Calculated properties

compound & space group & system & method & result & experiment \\
\hline
Bi1 Li1 Pt1 Rh1 & F-43m & at 6 GPa & DFT (PBEsol) & calculated bandgap energy 0.00 eV & - \\
potassium tantalate (KTaO3) & Pm-3m & - & DFT (PBEsol) & average volume per atom 12.7 Å³/atom & volume = 12.69 Å³/atom (298 K, diffraction) \\
Bi1 Li2 Nb1 O6 & R-3 & - & LDA (VWN) & direction-averaged hole mass m_h (harmonic mean) 2.032 m₀ & - \\
Al1 As2 In3 N2 & R3m & - & DFT (PBE) & formation enthalpy 0.03 eV per atom & - \\
SiC & P-6m2 & - & PET-OMAD-S (machine-learned potential) & VRH shear modulus G 135.6 GPa; Young's modulus (Voigt–Reuss–Hill average) 329.1 GPa; elastic stiffness constant C11 435.0 GPa; elastic stiffness constant C12 103.3 GPa; elastic stiffness constant C13 27.94 GPa; elastic stiffness constant C33 533.1 GPa & SiC (alpha, P63mc): shear modulus = 192 GPa (293 K); SiC (α, P63mc): Young's modulus = 410 GPa (ceramic, sintered) \\
Co1 Cu1 Ni1 & I4mm & - & r2SCAN meta-GGA & total magnetic moment per atom 0.80 μB/atom & - \\
zinc metastannate (ZnSnO3) & R32 & - & rigid-ion Morse (force field) & elastic stiffness constant C44 74.63 GPa; polycrystalline Poisson's ratio ν (Hill average) 0.296; v_L (polycrystal) 6.143 km s⁻¹; v_t (polycrystal) 3.308 km s⁻¹; Debye temperature from elastic wave velocities 492.2 K & - \\
Ca1 Nb2 O6 Pb1 & P4mm & - & SevenNet-l3i5 (machine-learned potential) & frequency of the lowest Γ-point optical mode (negative values denote imaginary frequencies) -85.59 cm^-1 & - \\
Al1 Ga1 Sb2 & Cm & +1.6% uniaxial strain along [001] & DFT-LDA & d_max from Ga to its first coordination shell 2.645 Å; mean ε_trans -0.464 % & - \\
Ca2Si2S3Te3 & C2/m & - & rev-vdW-DF2 & ⟨d⟩ from the Ca site to its 6 NNs 2.972 Å & - \\
Fe1 Mn1 Pd6 & P4/mmm & - & revPBE & total magnetic moment per atom 1.11 μB/atom & - \\
Sn5SSe2Te2 & Imm2 & - & PET-MAD-S 1.6 (machine-learned potential) & average volume per atom 29.5 Å³/atom & - \\
SnGeS4 & P3m1 & - & DFT-LDA & average volume per atom 20.3 Å³/atom & - \\
Fe1 Li1 P1 & P4/nmm & -1.5% uniaxial strain along [001] & PET-MAD-S 1.6 (machine-learned potential) & frequency of the lowest Γ-point optical mode (negative values denote imaginary frequencies) 249.0 cm^-1 & - \\
wurtzite GaAs & P63mc & - & DFT-LDA & VRH shear modulus G 44.41 GPa; Young's modulus (Voigt–Reuss–Hill average) 110.9 GPa; elastic stiffness constant C11 139.0 GPa; elastic stiffness constant C12 47.85 GPa; elastic stiffness constant C13 31.62 GPa & GaAs (phase not stated): shear modulus = 46.6 GPa (isotropic average); GaAs (zincblende, F-43m): Young's modulus = 120 GPa \\
P4S5 & P21/m & +1.5% uniaxial strain along [001] & PET-OMAD-S+D3(BJ) (machine-learned potential) & average volume per atom 19.7 Å³/atom & unstrained P4S5 (P21/m): volume = 23.20 Å³/atom (diffraction) \\